Calculated properties

## Pb4S5Sn (R-3m, no. 166), shear strain of +4.5% between the [11-20] and [1-100] directions
HSE06 results
calculated bandgap: 0.34 eV
measured: unstrained Pb0.8Sn0.2S (alloy, Pnma): band gap 1.22 eV (295 K, diffuse reflectance)

## Ag2SSe3SiZn (Cm, no. 8), Cm ordering, 67% unlike pairs
r2SCANh results
calculated bandgap: 1.55 eV

## Re3TaTi (Fmm2, no. 42), biaxial ε_∥ = -3.6%, (001) plane
r2SCAN results
calculated bandgap: 0.00 eV

## Ga4Al2N3AsP2 (R3), +1.6% biaxial strain in the (0001) plane
HSE06 results
calculated bandgap: 0.00 eV

## Bi4CsTe6 (C2/m, no. 12), biaxial ε_∥ = +2%, (100) plane
TPSS results
calculated bandgap: 0.52 eV
measured: unstrained Bi4CsTe6 (C2/m): band gap 0.1 eV (powder, 295 K, infrared diffuse reflectance)

## Hg2Pb2Se5Sn (I4mm, no. 107)
HSE12s results
calculated bandgap: 0.00 eV

## AgLiO4W (I-4, no. 82), fixed NaLiWO4 cell
HSE06 results
calculated bandgap: 4.27 eV

## Nb6MnAl (Pm-3)
HSE06 results
calculated bandgap: 0.00 eV

## AuOSY (Cmme, no. 67)
HSE06 results
calculated bandgap: 1.18 eV

## Al7As3Sb4 (R3)
PBEsol results
calculated bandgap: 1.15 eV

## CrS4Se2W2 (P3m1, no. 156)
N12-SX results
calculated bandgap: 1.03 eV

## B3CNi8 (P422, no. 89), +2.4% biaxial strain parallel to (110), zero out-of-plane strain
HSE06 results
calculated bandgap: 0.00 eV

## Co5In2Ni (R3m, no. 160)
WC results
calculated bandgap: 0.00 eV

## GeO4Pt (I41md, no. 109)
HSE06 results
calculated bandgap: 2.80 eV

## Ti5Al2C3 (R-3m)
HISS results
calculated bandgap: 0.00 eV

## Al6AsN2P3 (Cm, no. 8)
r2SCAN-L results
calculated bandgap: 0.72 eV

## Hf2Se10Sn2Zr (P-3m1, no. 164), biaxial ε_∥ = +2%, (0001) plane
vdW-DF-cx results
calculated bandgap: 0.54 eV

## RbYbSe2 (R-3m), -1% biaxial strain in the (0001) plane
HSE06 results
remark: doubtful: two programs disagree under PBEsol; 4f levels left out
calculated bandgap: 2.77 eV

## Cs2F6Mn (P-3m1, no. 164), biaxial ε_∥ = +2%, (0001) plane
B1WC results
calculated bandgap: 4.99 eV

## Al5As2GaP4 (Cm, no. 8), biaxial ε_∥ = +1%, (001) plane
PBEsol results
calculated bandgap: 1.43 eV

## AlGa3Se3Te (P3m1, no. 156), under an applied pressure of 3 GPa
HSE06+D3 results
calculated bandgap: 1.20 eV

## S3Sc5SeSi (Cm, no. 8), biaxial ε_∥ = -3.6%, (010) plane
MS-PBEl results
calculated bandgap: 0.00 eV

## IrNi2PtW2 (P4mm, no. 99)
r2SCAN results
calculated bandgap: 0.00 eV

## zeta-C3V4
LDA results
calculated bandgap: 0.00 eV

## Mg2Cu4SiGeS6Se2 (Cm), at 15 GPa
HSE06 results
calculated bandgap: 2.10 eV

## SnGe4Si7 (Cm)
GW (G0W0 from PBE) results
remark: doubtful
calculated bandgap: 0.69 eV

## Ga2SeTe (P-3m1, no. 164), P-3m1 ordering, 17% unlike pairs
HSE06+D3 results
calculated bandgap: 0.99 eV
measured: GaTe0.5Se0.5 (alloy, monoclinic, C2/m): band gap 1.8 eV (nanostructure, photoluminescence)

## scheelite LuO4V, +1.6% biaxial strain parallel to (001), zero out-of-plane strain
DD-RSH-CAM results
calculated bandgap: 5.52 eV
measured: LuO4V (I41/amd): optical gap 3.76 eV (at an unstated temperature, by optical absorption, on a single crystal)

## HgS2Sn (P-3m1, no. 164)
LDA+SOC results
calculated bandgap: 0.16 eV

## C10H16N2O2 (P-1), at 1.5 GPa
evGW@r2SCAN results
calculated bandgap: 5.82 eV

## LaPd5 (F-43m, no. 216)
r2SCAN results
calculated bandgap: 0.00 eV

## Al2C2TaTi3 (P-3m1, no. 164), fixed Hf3TaAl2C2 cell
r2SCAN results
calculated bandgap: 0.00 eV